First-principles data

Q: What does PET-OMat-S (machine-learned potential) give for ScAlPAs (space group Cc) (remark: without LO-TO splitting)?
A: The highest optical phonon frequency at Γ is 379 cm-1.

Q: What does DFT-PBEsol give for YAl3O6 (space group R3) (+2.4% [0001] uniaxial strain)?
A: The calculated E_gap is 5.01 eV.

Q: What does EAM (force field) give for TiMo (space group Cmmm) (+3% [001] uniaxial strain) (remark: doubtful: it relaxed to a cell whose proportions differ from the given one's by over 8%)?
A: The volume is 16.8 A^3/atom.

Q: What does DFT-PBE give for ZrRuN2 (space group P-6m2)?
A: The volume is 11.2 A^3/atom.

Q: What does DFT-PBEsol give for ordered In0.25Al0.75N (space group C2/m)?
A: The mean In-site bond distance (CN = 3) is 2.090 angstrom.

Task: estimate the rev-vdW-DF2 result for w-boron nitride.
Answer: calculated min. direct gap 8.253 eV
As measured, BN (hexagonal (layered), P63/mmc) has a smallest direct gap of 6.42 eV (film, 300 K, photocurrent excitation spectroscopy).

Q: What does DFT-r2SCAN give for chalcopyrite zinc germanium arsenide?
A: The compression modulus is 71 GPa.

Q: What does r2SCAN+rVV10 give for AsTaF8 (space group Cmmm) (at 1.5 GPa)?
A: The calculated E_gap is 2.90 eV.